Computed values

r²SCAN+U run on Mn3Ga2O8 (C2/m) finished: bulk modulus = 174 GPa
RPBE run on Co₄Fe₃Ge₂ (P3̄m1), (011̄3) face finished: adsorption energy of H by RPBE = -0.566 eV, adsorption energy of CO by RPBE = -1.36 eV, adsorption energy of H less that of CO by RPBE = 0.79 eV
r2SCAN run on perovskite-type CdO₃V finished: bulk modulus = 210 GPa
HSE06 run on ZrO2 (Pca21) finished: calculated least direct gap = 5.64 eV; vs lab value: ZrO2 (monoclinic, P21/c): smallest direct gap 5.3 eV (electron energy loss spectroscopy)
r2SCAN run on Al₄Dy₂RhSi₂ (I4/mmm) finished: bulk modulus = 103 GPa
r2SCAN run on η-NTi₄Zn₂ finished: energy of formation = -0.7 eV/atom
r2SCAN run on AgHgO₂ (C2/m), neutral O vacancy (V_O), O-rich conditions finished: defect formation energy = 1.0 eV
r²SCAN+rVV10 run on C₂Y₃ (Fddd) finished: density = 4.76 g/cm³, energy above competing phases = 23 meV/atom, cohesive energy = 6.11 eV/atom, states at Fermi level = 0.03 per eV per atom
r2SCAN run on B₃NiW₃ (Cmcm), (130) face (remark: on (130), with the saddle 1.16 eV below the gas) finished: barrier to splitting gaseous H2S in r2SCAN = 0.00 eV
r2SCAN run on B₄TiW₃ (Amm2), (013) face finished: surface energy = 3.1 J/m2
r2SCAN run on B₂CeRu (Pnma), (210) face finished: work function = 3.2 eV
r2SCAN run on Ba₇O₁₉W₄ (C2/m) finished: shear modulus = 51 GPa, Young's modulus = 129 GPa
r2SCAN run on CdLi₄O₃ (R3̄m), (0001) face finished: surface energy = 0.6 J/m2
r2SCAN run on K4Bi2O5 (P-1) finished: calculated band gap = 3.0 eV
HSE06 run on C₂La₂N₄O (C2/c) finished: calculated least direct gap = 4.74 eV, calculated band gap with spin-orbit coupling = 4.52 eV
r2SCAN run on In₂Li₃ (R3̄m), (011̄2) face (remark: on (01−12), next to In and Li) finished: barrier to splitting adsorbed H2 in r2SCAN = 0.76 eV, barrier to splitting gaseous H2 in r2SCAN = 0.681 eV, energy of H2's fragments side by side in r2SCAN = -0.26 eV, transition-state energy for splitting H2 in r2SCAN = 0.68 eV
r2SCAN run on NbRu₂Si (Fm3̄m) finished: density = 9.44 g/cm³, cohesive energy = 6.42 eV/atom, states at Fermi level = 0.668 per eV per atom
r²SCAN+rVV10 run on BiCsKSn (Pbcm), (230) face finished: work function = 1.9 eV
learned potential, on a structure that it relaxed and DFT didn't run on Nb₂S₃ (P2₁/m), (101̄) face finished: adsorption energy of H by a learned potential, on a structure that it relaxed and DFT didn't = 0.53 eV
DD-RSH-CAM with spin-orbit coupling run on Cd₂Cl₂P (P2₁/c) finished: calculated excess of the least direct gap over the band gap by DD-RSH-CAM = 0.08 eV
r²SCAN+rVV10 run on Cd₈Hg₃Se₁₂Ta (P1) finished: largest atomic moment = 0.96 μB, magnetisation = 0.00 T, size of the spin polarisation at Fermi level = 0.00 %, lead of parallel spins over the best other order = -5 meV per magnetic atom
DD-RSH-CAM with spin-orbit coupling run on Cs₂S₃Si (C2/m) finished: calculated excess of the least direct gap over the band gap by DD-RSH-CAM = 0.04 eV
r2SCAN run on ErSnZr₂ (Cmcm) finished: volume = 24 Å³/atom
r2SCAN run on AgSY₂ (R3̄m), (101̄7) face finished: surface energy = 1.0 J/m2